Within GLLB-SC, C3Si2Ti (space group I-4m2, #119) (biaxially strained by +1% in the (001) plane) (remark: doubtful) is found to have a CBM effective mass of 2.00 m₀.

wurtzite cadmium oxide (space group P63mc, #186) was studied in PET-OMAD-S (machine-learned potential), where its G_H equals 13.02 GPa, its Young's modulus (Voigt–Reuss–Hill average) equals 37.47 GPa, its elastic constant C11 equals 129.9 GPa, its elastic constant C12 equals 102.9 GPa, its elastic constant C13 equals 93.01 GPa and its elastic constant C33 equals 101.6 GPa.

rhodium aluminide (space group P3m1, #156) was studied in PBEsol, where its mean atomic volume equals 14.2 A^3/atom.

Within PBEsol, AgAl5MoW (space group P4/mmm, #123) is found to have an elastic constant C44 of 95.74 GPa, a VRH Poisson's ratio of 0.246, a longitudinal sound velocity v_l (polycrystalline) of 6.272 km s⁻¹, an aggregate shear-wave velocity V_S of 3.640 km s⁻¹ and a Debye temperature from elastic constants of 485.8 K.

CuAu-ordered GaAlAs2 (space group P-4m2) was studied in RPBE, where its mean atomic volume equals 24.6 A^3/atom.

CdSeTe2Zn2 (space group I-4m2, #119) was studied in PBE, where its orientationally averaged effective hole mass (harmonic average) equals 0.161 m₀.

As measured, ZnSe (F-43m) has an electron mass of 0.16 m_e (cubic). zinc-blende ZnSe (space group F-43m) was studied in WC, where its CBM effective mass equals 0.09 m₀.

In experiments on AgCd (Pm-3m) at ambient pressure, the band gap is 0 eV (metallic, no gap). Within PBEsol, AgCd (space group Pm-3m) (at 1.5 GPa) is found to have a theoretical bandgap of 0.00 eV.

AgLi2Sn (space group F-43m, #216) was studied in WC, where its density of electronic states g(E) within roughly 0.2 eV on either side of the Fermi level equals 0.261 states/eV per atom and its Fermi-surface average of v_F equals 10.27 10⁵ m/s.

CInNb2 MAX phase (space group P63/mmc, #194) was studied in PBEsol, where its density of electronic states g(E) within roughly 0.2 eV on either side of the Fermi level equals 0.435 states/eV per atom.

Measurements on NbN (phase not stated) at ambient pressure find a band gap of 0 eV (a metal, no gap). anti-NiAs-type niobium nitride (external pressure of 8 GPa) was studied in PBEsol, where its theoretical bandgap equals 0.00 eV.

Experimentally, GeO2 (P42/mnm) has a shear modulus of 150.9 GPa (rutile, 293 K, Hill average of single-crystal elastic constants, ultrasonic pulse), a Young's modulus of 378 GPa (tetragonal), a C11 of 337.2 GPa (single crystal, ultrasonics), a C12 of 188.2 GPa (rutile structure, 298 K) and a C13 of 187.4 GPa (rutile structure, 298 K). Within PBEsol, tetragonal germania is found to have a G_H of 131.1 GPa, a Young's modulus (Voigt–Reuss–Hill average) of 330.2 GPa, an elastic constant C11 of 289.2 GPa, an elastic constant C12 of 172.1 GPa and an elastic constant C13 of 167.5 GPa.

ordered Hf0.5Zr0.5TiN (space group Amm2, #38) was studied in PBEsol+SOC, where its density of electronic states g(E) within roughly 0.2 eV on either side of the Fermi level equals 0.501 states/eV per atom.

Experiment gives unstrained AlF3 (VF3 type, R-3c) a = 4.925, c = 12.448 Å. Experiment gives unstrained AlF3 (trigonal, R-3c) a density of 3.1 g/cm³. α-aluminium fluoride (biaxially strained by -3% in the (0001) plane) was studied in PBEsol, where its a-axis length equals 4.797 angstrom, its cell parameter along the c axis equals 12.65 angstrom, its ρ_calc equals 3.318 g cm⁻³, its mean nearest-neighbor separation equals 1.806 angstrom, its d_min(Al–first shell) equals 1.806 angstrom and its longest center-to-vertex distance in the Al coordination polyhedron equals 1.806 angstrom.

Within PBEsol, AlBP2 (space group R3m, #160) (biaxially strained by -0.5% in the (11-20) plane) is found to have a bulk modulus K of 111 GPa.

In experiments on AgBr (Fm-3m), the bulk modulus is 40.6 GPa (rock salt, 298 K, adiabatic, ultrasonic pulse). rock-salt silver bromide (space group Fm-3m, #225) was studied in PBEsol, where its bulk modulus K equals 53 GPa.

Within LDA, HfMoSi (space group P3m1, #156) is found to have a mean atomic volume of 16.9 A^3/atom.

hexagonal close-packed titanium (biaxially strained by +1.6% in the (0001) plane) was studied in GFN1-xTB (tight binding), where its lowest zone-center optical phonon frequency (negative if imaginary) equals 155.1 cm-1.

Experiment gives unstrained InP (zincblende, F-43m) a thermal conductivity of 0.7 W/(cm K), or 70 W/(m K) (300 K) and a thermal conductivity of 70 W/(m K) (298 K). Within PBEsol, zinc-blende indium phosphide (space group F-43m, #216) (ε_[001] = -2.25%, uniaxial) is found to have a lowest zone-center optical phonon frequency (negative if imaginary) of 295.0 cm-1, a lattice thermal conductivity at 300 K, averaged over x, y and z of 61.83 W/m·K, a κ_ph(300 K) perpendicular to the c axis of 62.67 W/m·K, a lattice thermal conductivity parallel to c (300 K) of 60.15 W/m·K and an average κ_L at 300 K (isotopically pure) of 62.48 W/m·K.

Within PBEsol, HfN4Nb2Ta (space group P-6m2, #187) is found to have an electrical resistivity at 300 K of 24.5 μΩ cm.

Within PBEsol, CsCl-type AuY is found to have a heat of formation of -0.87 eV/atom.

Within PBEsol, C2MoNbTa (space group R3m, #160) is found to have a lowest zone-center optical phonon frequency (negative if imaginary) of 111.6 cm-1, a ρ_ph(300 K) in the ab plane of 26.84 μΩ cm, a c-axis ρ_e-ph at 300 K of 18.55 μΩ cm, an electron-phonon coupling parameter of 0.720 and an electron mean free path (EMFP) at 300 K of 3.927 nm.

AlCNb (space group R3m, #160) was studied in PET-MAD-S 1.6 (machine-learned potential), where its elastic constant C44 equals 101.1 GPa, its VRH Poisson's ratio equals 0.269, its longitudinal sound velocity v_l (polycrystalline) equals 6.952 km s⁻¹, its aggregate shear-wave velocity V_S equals 3.907 km s⁻¹ and its Debye temperature from elastic constants equals 555.1 K.

Within PBEsol, O3-sodium cobalt oxide (space group R-3m, #166) (biaxially strained by -0.5% in the (0001) plane) is found to have a mean atomic volume of 9.3 A^3/atom.